Calculated properties

Compound & Space group & Case & experimental value & Theory & Average volume per atom [Å³ per atom] \\
\hline
CsMnC3N3 & Fm-3m & - & - & DFT-PBEsol & 15 \\
Sc2Al3InN6 & P1 & - & - & DFT-PBEsol & 12 \\
A15 Cr3Ir & - & biaxially strained by +1.5% in the (001) plane & unstrained Cr3Ir (Pm-3n): volume 12.71 Å³/atom (diffraction) & DFT-r2SCAN & 12 \\
Zr5Ni4Al & P4/m & -0.8% [110] uniaxial strain & - & DFT-r2SCAN & 17 \\
MnHg3Se4 & P-43m & - & - & DFT (LDA) & 27 \\
CsMnSb & P4/nmm & - & - & DFT-PBEsol & 32 \\
Ru3Mo4 & I4/mmm & - & - & HSEsol & 15 \\
RbAgSiBr6 & P312 & - & - & DFT (LDA) & 31 \\